CaH4As2O8 (P-1): calculated and measured properties

### Volume
| source | value | notes |
|---|---|---|
| SevenNet-0 (machine-learned potential) | 11.6 Å³/atom | calculated |
| r2SCAN+rVV10 | 10.58 Å³/atom | calculated |
| r²SCAN | 10.86 Å³/atom | calculated |
| the RPA on the volume (on r2SCAN's orbitals) | 10.79 Å³/atom | calculated |
| GGA-PBE | 11.59 Å³/atom | calculated |
| experiment | 10.99 Å³/atom | diffraction |